Calculated properties

## Hf2Ru [I4/mmm]
HSE06 results
density of states within about 0.2 eV of the Fermi level: 0.727 states/eV per atom
mean Fermi velocity: 4.355 10⁵ m/s

## Al7As2Sb5 [R3m]
r²SCAN-L results
volume: 27.4 Å³/atom

## LuOH [R-3m, #166]
AM05 results
volume: 11.6 Å³/atom

## CdTlIr4Sr4Si2 [I4mm, #107]
PBEsol results
elastic constant C33: 55.27 GPa
elastic constant C44: 25.00 GPa
Poisson's ratio (Hill average): 0.226
longitudinal speed of sound in a polycrystal: 3.345 km/s
transverse speed of sound in a polycrystal: 1.989 km/s
elastic Debye temperature: 228.4 K

## BiSbS3 [Pmn21]
vdW-DF3-opt2 results
remark: doubtful: it includes the strain energy of another functional's geometry
formation energy: -0.43 eV/atom

## LaScGa2 [P4/mmm], +0.5% uniaxial strain along [001]
HISS results
density of states within about 0.2 eV of the Fermi level: 0.434 states/eV per atom
mean Fermi velocity: 5.326 10⁵ m/s

## indium gallium aluminum antimonide (InGa4AlSb6) [P3m1, #156]
PBEsol results
shear modulus (Hill average): 27.11 GPa
Young's modulus (Hill average): 68.78 GPa
elastic constant C11: 89.32 GPa
elastic constant C12: 31.87 GPa
elastic constant C13: 26.84 GPa
elastic constant C33: 96.25 GPa

## AgBaSbSe3 [P2_1/m, #11]
r²SCAN results
lattice constant a: 8.663 Å
lattice constant b: 4.288 Å
lattice constant c: 9.533 Å
density: 5.884 g/cm³
mean distance to the nearest neighbour: 2.838 Å
β of the conventional cell: 105.8 °

## lanthanum indium copper silicide (La2InCuSi2) [P-6m2, #187]
HSE06 results
theoretical band gap: 0.00 eV

## Bi2Ba2O2Te3 [C2/m, #12]
PBEsol results
theoretical band gap: 1.20 eV

## nickel platinum germanide (NiPtGe) [F-43m, #216]
PBEsol results
formation energy: -0.30 eV/atom

## intermetallic LaHfAu2Ga2 [P-6m2, #187]
PET-OMat-S (machine-learned potential) results
bulk modulus: 94 GPa

## rubidium lithium tin chloride (RbLiSnCl6) [P312, #149], under an applied pressure of 4 GPa
HISS results
theoretical smallest direct gap: 5.091 eV

## zinc indium aluminum sulfide (ZnInAlS4) [I-4, #82], +3% biaxial strain parallel to (100)
r²SCAN results
lowest optical phonon at the zone centre (negative if imaginary): 89.85 cm⁻¹
mean electronic relative permittivity: 5.051
long-wavelength refractive index (mean over directions): 2.247

## intermetallic LaPt2Sn [R-3m, #166]
vdW-DF2 results
remark: doubtful
mean Fermi velocity: 5.704 10⁵ m/s

## CoSi [Immm], +2.25% shear strain between [010] and [001]
r²SCAN results
remark: without LO-TO splitting
highest zone-center phonon frequency: 534 cm-1
experimental value: unstrained CoSi (P213): highest zone-centre phonon = 420 cm⁻¹ (single crystal, infrared reflectivity)